Computed values

rhombohedral K4CdAs2 (space group R-3m, #166) | DFT (r2SCAN) | volume: 38.4 Å³/atom; vs measured: volume 38.42 Å³/atom (diffraction)
cubic Ni7Pd (space group Fm-3m, #225) | DFT (r2SCAN) | density: 9.60 g/cm³ | energy above competing phases: 41 meV/atom | cohesive energy: 4.55 eV/atom | states at Fermi level: 1.27 per eV per atom
CuV2O6 (space group Cmce) | r2SCAN+rVV10 | shear modulus: 49 GPa | Young's modulus: 117 GPa
tetragonal In2Ga4S9(301) (space group P-4n2, #118) | r2SCAN+rVV10 | surface energy: 0.58 J/m2
trigonal Ti5Si2N8 (space group P-3m1, #164) | DFT (r2SCAN) | energy of formation: -1.65 eV/atom
Ca2Sb2O7 (space group Imma) | DFT (r2SCAN) | density: 5.17 g/cm³ | energy above competing phases: -81 meV/atom | cohesive energy: 5.01 eV/atom
monoclinic Li2Ni23O24 (space group P2/m, #10) | r2SCAN+U | volume: 9.1 Å³/atom
tetragonal K2PbHgTe4 (space group I-42m, #121) | hybrid DFT (HSE06) | computed least direct gap: 0.56 eV
NaZr2N2Cl2 (space group R-3m) | DFT (r2SCAN) | energy of formation: -1.89 eV/atom
monoclinic La3RhC4(100) (space group C2/m, #12) | r2SCAN+rVV10 | surface energy: 1.27 J/m2
Nb4Al4Si2C9 (space group P-3m1) | DFT (r2SCAN) | density: 5.07 g/cm³ | energy above competing phases: 61 meV/atom | cohesive energy: 6.56 eV/atom | states at Fermi level: 0.15 per eV per atom
hexagonal Ho14Si3As13 (space group P-6m2, #187) | DFT (r2SCAN) | volume: 23.4 Å³/atom
rhombohedral Hf8Cd2Al2N5 (space group R3m, #160) | DFT (r2SCAN) | density: 11.40 g/cm³ | energy above competing phases: 26 meV/atom | cohesive energy: 6.20 eV/atom | states at Fermi level: 0.24 per eV per atom
chalcopyrite zinc silicon arsenide | HSE06+D3 | computed band gap: 1.70 eV; vs measured: band gap 1.7 eV
triclinic FeNi3Si2P10 (space group P-1, #2) | DFT (r2SCAN) | computed band gap: 0.00 eV
orthorhombic UTaC2(102) (space group Pnma, #62) | DFT (r2SCAN) | work function: 3.01 eV
rhombohedral barium thorate (space group R-3, #148) | r2SCAN+rVV10 | net moment: 0.00 μB/atom
hexagonal Tc2MnPd3(10-10) (space group P-62m, #189) | DFT (r2SCAN) | surface energy: 1.99 J/m2
La3NTe3 (space group P-1) | r2SCAN+rVV10 | energy of formation: -1.88 eV/atom
NiP2 (space group C2/c) | DFT (r2SCAN) | volume: 14.6 Å³/atom
cubic Y4GaTe3 (space group I-43m, #217) | DFT (r2SCAN) | bulk modulus: 59 GPa
rhombohedral LiTiW6Si14N28 (space group R3, #146) | r2SCAN+rVV10 | net moment: 0.00 μB/atom
NaBC (space group P63/mmc) | DFT (r2SCAN) | bulk modulus: 144 GPa
cubic Ca3Zn3Te2O12 (space group Ia-3d, #230) | r2SCAN+rVV10 | computed band gap: 3.05 eV